OsHBr6 [C2/m], pressure: 8 GPa
functional: rVV10
net magnetic moment μ: 0.00 Bohr magnetons per atom

CoGa2Se4 [I-42m], -1.5% biaxial strain in the (001) plane
functional: r2SCAN+rVV10
net magnetic moment μ: 0.00 Bohr magnetons per atom

VBa2O4 [I4/mmm], +3% equibiaxial strain in (100)
functional: r²SCAN
net magnetic moment μ: 0.14 Bohr magnetons per atom

RbFeSe2 [C2/c], +1.6% biaxial strain in the (010) plane, other dimensions held
functional: r²SCAN
net magnetic moment μ: 0.00 Bohr magnetons per atom

Cu2PtTi [P4/mmm], lattice fixed to that of HfPtCu2
functional: AM05+SOC
net magnetic moment μ: 0.15 Bohr magnetons per atom

CoNiAgIr [Pmm2], +0.5% uniaxial strain along [010]
functional: PBEsol
net magnetic moment μ: 0.65 Bohr magnetons per atom

V2W2SSe7 [P3m1]
functional: PBEsol+SOC
net magnetic moment μ: 0.14 Bohr magnetons per atom

paramontroseite VO2 [Pnma], +1% biaxial strain in the (001) plane
functional: HISS
net magnetic moment μ: 0.33 Bohr magnetons per atom

Co2RuScC [P4/mmm], (001) plane strained biaxially by +2%, remaining dimensions unchanged
functional: HSE06
net magnetic moment μ: 0.53 Bohr magnetons per atom

NiK2Sr2O2S2 [I4/mmm], lattice fixed to that of Sr2K2NiO2Se2
functional: HISS
net magnetic moment μ: 0.22 Bohr magnetons per atom

AlMn [P4/mmm], pressure: 10 GPa
functional: PBEsol
net magnetic moment μ: 0.89 Bohr magnetons per atom

GaCo2Nb [I4/mmm]
functional: r²SCAN
net magnetic moment μ: 0.50 Bohr magnetons per atom
measured: GaCo2Nb (Fm-3m): saturation moment per atom 0.3475 μB

NiPSe3 [C2/m]
functional: optB86b-vdW
remark: not the ground state
net magnetic moment μ: 0.28 Bohr magnetons per atom

HgMn3STe3 [Amm2]
functional: AM05
remark: not the ground state
net magnetic moment μ: 1.85 Bohr magnetons per atom

Ni7Ge [Fm-3m], +1.2% biaxial strain in the (001) plane
functional: PBEsol
net magnetic moment μ: 0.32 Bohr magnetons per atom

Co2Mn [Fd-3m]
functional: PBEsol
net magnetic moment μ: 2.22 Bohr magnetons per atom

NiCo2W [P4/mmm], lattice fixed to that of TiCo2Ni
functional: r2SCAN-L
net magnetic moment μ: 0.00 Bohr magnetons per atom

PdNi5 [R32]
functional: r²SCAN
net magnetic moment μ: 0.67 Bohr magnetons per atom

ZrCr2 [Fd-3m], on the lattice of NbCr2
functional: LAK
net magnetic moment μ: 0.00 Bohr magnetons per atom

NiBa2N2 [Fmmm]
functional: r²SCAN
net magnetic moment μ: 0.00 Bohr magnetons per atom

Ni2TiTaGe4 [P4mm], pressure: 10 GPa
functional: HSE12s
net magnetic moment μ: 0.24 Bohr magnetons per atom

CuC2N2S2 [P-1]
functional: vdW-DF-C09
net magnetic moment μ: 0.00 Bohr magnetons per atom

PtMn2Ge [P4/mmm], uniaxial strain ∥ [100]: -3.6%, transverse dimensions constant
functional: SCAN
net magnetic moment μ: 1.94 Bohr magnetons per atom

NiGdCdGe2 [F222]
functional: HSE06
net magnetic moment μ: 1.41 Bohr magnetons per atom

CsErS2 [R-3m], +1.2% biaxial strain in the (0001) plane
functional: LDA+U
net magnetic moment μ: 0.75 Bohr magnetons per atom

MnTl2Cl5Br [I4mm]
functional: optB88-vdW
net magnetic moment μ: 0.33 Bohr magnetons per atom

MnCr2Se4 [P-1], -3% biaxial strain in the (001) plane
functional: r²SCAN
net magnetic moment μ: 0.00 Bohr magnetons per atom

Mn2Ni3Co [P3m1]
functional: TASK
net magnetic moment μ: 1.89 Bohr magnetons per atom

MnNiF6 [R-3]
functional: r²SCAN
net magnetic moment μ: 0.62 Bohr magnetons per atom
measured: saturation moment per atom 0.569 μB (LiSbF6 type, 4.2 K, magnetization vs 1/H)

Ni3Pt [R-3m], shear strain of +3% between the [1-100] and [0001] directions
functional: PBEsol
net magnetic moment μ: 0.58 Bohr magnetons per atom
measured: unstrained Ni0.75Pt0.25 (alloy): saturation moment per atom 0.44 μB

Ga2FeAsS3 [Cm]
functional: PBEsol+SOC
remark: not the ground state
net magnetic moment μ: 0.62 Bohr magnetons per atom

Mn5Ge [P-3m1]
functional: optPBE-vdW
remark: doubtful
net magnetic moment μ: 0.50 Bohr magnetons per atom